The (010) surface plane of orthorhombic FePt3Cu2 in Cmmm, no. 65 (11.7 Å slab) was studied in PET-OMat-S (machine-learned potential), where its surface energy equals 1.91 J/m².
In experiments on Mg0.25Zn0.75O (alloy, P63mc), the band gap is 3.83 eV (film, optical absorption). Cu_Mg in orthorhombic ordered Mg0.25Zn0.75O in Cmcm, no. 63 (1/4 substitution) was studied in HSE, where its calculated widest gap near the Fermi level equals 2.895 eV, its calculated gap between filled and empty levels equals 2.895 eV, its net spin moment of the cell equals 1 μB and its largest spin moment on one atom equals 0.780 μB.